Computed values

Mn3InC in Pm-3m, No. 221 by r2SCAN => mean atomic volume 13.6 A^3/atom
Mn2ZnP2 in P4_2/nmc, No. 137 by r2SCAN => mean atomic volume 17.9 A^3/atom
LaCu5S4 in P2/m by PBE => mean atomic volume 18.1 A^3/atom
Re2FeSi in Fm-3m, No. 225 by r2SCAN => mean atomic volume 13.0 A^3/atom
Sr2LaFe2O7 in I4/mmm, No. 139 by r2SCAN => mean atomic volume 12.6 A^3/atom
NaMnF4 in P2_1/c, No. 14 by r²SCAN+rVV10 => mean atomic volume 12.6 A^3/atom [measured: volume = 12.81 Å³/atom (diffraction)]
SrBiMnFeO6 in R3 by r²SCAN+U => mean atomic volume 11.8 A^3/atom
RbInGa2 in Imm2, No. 44 by r2SCAN => mean atomic volume 28.1 A^3/atom
Y3Sc2Al5B20 in Cmmm, No. 65 by r2SCAN => mean atomic volume 9.9 A^3/atom
CsAuTe in P6_3/mmc, No. 194 by r²SCAN+rVV10 => mean atomic volume 35.7 A^3/atom [measured: CsAuTe (Pmma): volume = 39.55 Å³/atom (diffraction)]
SbAs2Te3I3 in C2/m, No. 12 by r²SCAN+rVV10 => mean atomic volume 33.2 A^3/atom
LiAgPdI6 in C2/c by r²SCAN+rVV10 => mean atomic volume 31.8 A^3/atom
Ba5IrGa5 in P-6m2, No. 187 by r2SCAN => mean atomic volume 28.9 A^3/atom
CsAgCu2Se2 in P-31m, No. 162 by PBE => mean atomic volume 33.0 A^3/atom
CsVF4 in P4/mmm by r²SCAN+U+rVV10 => mean atomic volume 16.6 A^3/atom
HfIrB in P2_13, No. 198, no spin by PBE => mean atomic volume 14.6 A^3/atom